In the lab, Al2Au (Fm-3m) shows a volume of 18.00 Å³/atom (diffraction).
Q: What does r²SCAN+D3(BJ) give for fluorite-type Al2Au?
A: The volume is 17.8 Å³/atom.

Task: estimate the Tersoff (force field) result for monoclinic C3Si5 (space group Cm, monoclinic) (ε_biax = -0.8% in the (001) plane).
Answer: volume 12.3 Å³/atom